zincblende AlP in #216
functional: GFN1-xTB (tight binding)
average volume per atom: 21.5 A^3/atom

Ni$_{2}$Ge in #194
functional: PBEsol
average volume per atom: 11.4 A^3/atom

PtInAl in F-43m
functional: PBE
average volume per atom: 20.1 A^3/atom

LaGa$_{2}$ in #191
functional: MACE-MPA-0 (machine-learned potential)
average volume per atom: 24.2 A^3/atom
measured: volume = 23.71 Å³/atom (diffraction)

ordered Cd$_{0.5}$Zn$_{0.5}$S$_{0.75}$Te$_{0.25}$ in #156
functional: PBE+D3
average volume per atom: 24.5 A^3/atom

ScV$_{2}$N$_{2}$Br in #187
functional: PBE
average volume per atom: 13.2 A^3/atom

rutile WO2 in P42/mnm
functional: LDA
average volume per atom: 10.7 A^3/atom
measured: WO2 (P21/c): volume = 11.09 Å³/atom (diffraction)

Sb$_{2}$Te$_{3}$ in #166
functional: PET-MAD-S 1.6+D3(BJ) (machine-learned potential)
average volume per atom: 32.9 A^3/atom
measured: volume = 31.24 Å³/atom (diffraction)

Gd$_{2}$La$_{3}$Ir$_{2}$ in #15
functional: PBE+U
average volume per atom: 29.5 A^3/atom

NaKNiF$_{4}$ in #107
functional: MACE-MPA-0 (machine-learned potential)
average volume per atom: 14.8 A^3/atom

Nb$_{2}$TiPdSi$_{4}$ in #6
functional: PBEsol
average volume per atom: 14.8 A^3/atom

PbSi$_{2}$ in #156
functional: LDA
average volume per atom: 25.3 A^3/atom

NaCd in #59
functional: PBEsol
average volume per atom: 24.1 A^3/atom

CoAl$_{3}$ in #221
functional: MEAM (force field)
average volume per atom: 13.8 A^3/atom

ZnB4Ge in Pmmm, pressurized to 3 GPa
functional: PET-OMat-S (machine-learned potential)
average volume per atom: 9.6 A^3/atom

CsCl-type RuGa
functional: SCAN
average volume per atom: 13.3 A^3/atom
measured: volume = 13.64 Å³/atom (diffraction)

Ga3Al2N2Sb3 in Cm
functional: PET-OMat-S (machine-learned potential)
average volume per atom: 20.5 A^3/atom

WRe in P3m1, at 16 GPa
functional: PET-MAD-S 1.6 (machine-learned potential)
average volume per atom: 14.7 A^3/atom

Pd$_{3}$Ni$_{5}$ in #6, +1.2% biaxial strain in the (001) plane
functional: SevenNet-0 (machine-learned potential)
average volume per atom: 12.9 A^3/atom

In2Bi in P6/mmm
functional: PBE
average volume per atom: 29.9 A^3/atom

Fe$_{4}$Co$_{5}$Ni in #123, -1.5% uniaxial strain along [100]
functional: r²SCAN
average volume per atom: 11.2 A^3/atom

Zr$_{3}$Si$_{3}$N$_{8}$ in #166
functional: PET-MAD-S 1.6 (machine-learned potential)
average volume per atom: 11.1 A^3/atom

Si$_{5}$C$_{3}$ in #6, at 6 GPa
functional: PBEsol
average volume per atom: 11.1 A^3/atom

Nd$_{3}$Ni$_{2}$Si$_{3}$ in #63
functional: PBE
average volume per atom: 20.2 A^3/atom

ZrSSe in P3m1
functional: r2SCAN+D3(BJ)
average volume per atom: 24.1 A^3/atom

GeC in #194
functional: LDA
average volume per atom: 18.1 A^3/atom

EuB6 in Pm-3m
functional: revPBE+U
average volume per atom: 10.6 A^3/atom
measured: volume = 10.51 Å³/atom (diffraction)

IrPt3Si4 in Pm
functional: PBE
average volume per atom: 15.1 A^3/atom

InAlO$_{3}$ in #194
functional: PBEsol+D3(BJ)
average volume per atom: 10.9 A^3/atom

PbGe$_{4}$Si$_{7}$ in #8
functional: LDA
average volume per atom: 21.4 A^3/atom

ordered Ge$_{0.3125}$Si$_{0.6875}$ in #6
functional: GFN1-xTB (tight binding)
average volume per atom: 22.7 A^3/atom

Sc$_{2}$MgHfO$_{6}$ in #148, at 3 GPa
functional: r2SCAN+rVV10
average volume per atom: 11.7 A^3/atom